Simulation summary

crystal; space group; system; experiment; functional; remark; result
La₂Au₂SnAs; P6̄m2; (112̄0) slab, film 7.0 angstroms in thickness; -; DFT-PBEsol; -; computed electronic band gap 0.0 eV
ZrTaC₂; R3̄m; (112̄0) slab, film 8.0 angstroms in thickness; -; DFT-PBEsol; -; E_surf 3.5 J m-2
WSSe; P3̄m1; ultrathin sheet, 2 monolayers; -; DFT (LDA); -; E_vac − E_CBM 3.7 eV
Al₃GaO₆; R3; -; Al3GaO6 (alloy, R-3c): band gap 7.88 eV (film, XPS energy-loss onset); vdW-DF-C09; -; "computed largest gap near EF 4.781 eV; computed gap between the highest occupied and lowest unoccupied levels 4.781 eV"
tungsten disilicide (WSi₂); -; (001)-oriented film, thickness ≈ 12 Å, As substituted for the outermost Si; -; DFT-r2SCAN; -; average DOS within approximately ±0.2 eV of the Fermi level 0.632 states/eV per atom
LaY₂TaO₇; Cmcm; -; -; DFT-PBEsol; -; CBM effective mass 1.76 m_0
wurtzite AlP; P63mc; (11-20) surface, 7.7 Å film; -; DFT-PBEsol; -; VBM depth below vacuum 5.9 eV
lithium hydroxide (LiOH); -; neutral vacant H site (Va_H) in a sheet, calculated in a cell of 24 atoms; -; DFT-r2SCAN; -; "net spin magnetic moment per cell 1 Bohr magnetons; maximum local spin moment 0.763 Bohr magnetons"
W2Mo; I4/mmm; (001) surface, 4.7 Å film; -; PET-OMat-S (machine-learned potential); -; E_surf 3.8 J m-2
hcp iridium; -; (101̄0) slab, film 11.8 angstroms in thickness; bulk Ir (fcc, Fm-3m): band gap 0 eV (a metal, no gap); DFT-PBEsol; -; computed electronic band gap 0.0 eV
In₂PAs; Cm; -; -; DFT-PBE; -; "crystal density 5.009 g cm⁻³; average nearest-neighbor distance 2.601 angstrom; a 7.418 angstrom; unit-cell edge length b 12.86 angstrom; unit cell dimension c 7.415 angstrom; angle β between the conventional lattice vectors a and c 109.4 °"
ZrTa₂Si₆; C222; -; -; DFT-PBE; -; "a 4.884 angstrom; unit-cell edge length b 8.396 angstrom; unit cell dimension c 6.698 angstrom; crystal density 7.516 g cm⁻³; average nearest-neighbor distance 2.606 angstrom; separation of the closest pair of atoms 2.571 angstrom"
hexagonal diamond tin; -; -; Sn (white tin, I41/amd): density 7.3 g/cm³ (293 K); DFT-PBEsol; -; "a 4.600 angstrom; unit cell dimension c 7.555 angstrom; crystal density 5.695 g cm⁻³; average nearest-neighbor distance 2.819 angstrom; minimum pair distance r_min (H atoms omitted) 2.819 angstrom"
Sn₂SeO₃; R3̄m; Se-site As (As_Se), substituted fraction x = 1/4; -; PET-OMat-S (machine-learned potential); -; ΔE_sub 1.7 eV
TiNb3C2N2; P-6m2; (11-20) surface, 7.6 Å film; -; DFT-PBE; -; workfunction 3.9 eV
α-germanium monotelluride; -; Te-site As (As_Te), 1-in-16 doping, with +1% equibiaxial strain parallel to (0001); -; PET-MAD-S 1.6 (machine-learned potential); -; ΔE_sub 0.5 eV
In₃GaSc₂N₆; Cm; -; -; AM05; -; harmonic average of the effective mass of holes over crystal directions 0.466 m_0
Ga₂TeSe; P6₃mc; ultrathin sheet, 1 layer thick; -; HSE06@PBE; doubtful; E_vac − E_CBM 3.8 eV
HfGe2SiO8; Cmmm; -; -; DFT-PBEsol; -; total (electronic + ionic) dielectric constant 28
CdI2-type magnesium bromide; -; -; -; PBE+D3(BJ); -; volume per atom 26 Å³ per atom
HfSTe; -; ultrathin sheet; -; DFT-PBEsol; doubtful; workfunction 4.7 eV
In₂GaSb₂As; Cm; (010) slab, film 6.7 angstroms in thickness; -; HSE06+D3(BJ); -; computed min. direct gap 1.252 eV
scheelite-type silver perrhenate; -; (001) slab, film 8.5 angstroms in thickness; -; DFT-r2SCAN; -; E_surf 0.3 J m-2
C14 ZrAl2; P63/mmc; neutral Al vacancy (site 2 of 2), 36-atom cell, Al-rich; -; LAK; doubtful: it includes the strain energy of another functional's geometry; defect formation enthalpy ΔHf 2.4 eV
SiGe₂N₄; P2₁/m; neutral vacant Ge site (Va_Ge) (site 2 of 2), 28-atom simulation cell, with respect to the elemental phases; -; r²SCAN+rVV10; doubtful: it includes the strain energy of another functional's geometry; defect formation enthalpy ΔHf 9.6 eV
hcp elemental silver; -; (0001) slab, film 9.4 angstroms in thickness; Ag (Fm-3m): work function 4.64 eV; DFT (LDA); -; workfunction 4.9 eV
Ga₅NP₃As; Imm2; (100) slab, film 7.5 angstroms in thickness; -; DFT-PBEsol; -; E_vac − E_CBM 4.5 eV
wurtzite aluminum arsenide; P6₃mc; Al-site Sn (Sn_Al), substituted fraction x = 1/24; -; DFT-r2SCAN; doubtful; "net spin magnetic moment per cell 0.500 Bohr magnetons; maximum local spin moment 0.062 Bohr magnetons"
Z-phase NbCrN; -; -; -; LDA (VWN); -; average DOS within approximately ±0.4 eV of the Fermi level 0.393 states/eV per atom
Ta₂NbC₃; P3̄m1; -; -; DFT-PBE; -; average DOS within approximately ±0.2 eV of the Fermi level 0.292 states/eV per atom
BiSb₃Te₆; Pm; -; -; DFT (LDA); doubtful: it includes the strain energy of another functional's geometry; E_form -0.1 eV atom⁻¹
r-boron nitride; -; ultrathin sheet, 2 monolayers; -; DFT-HSE06; doubtful; VBM depth below vacuum 6.7 eV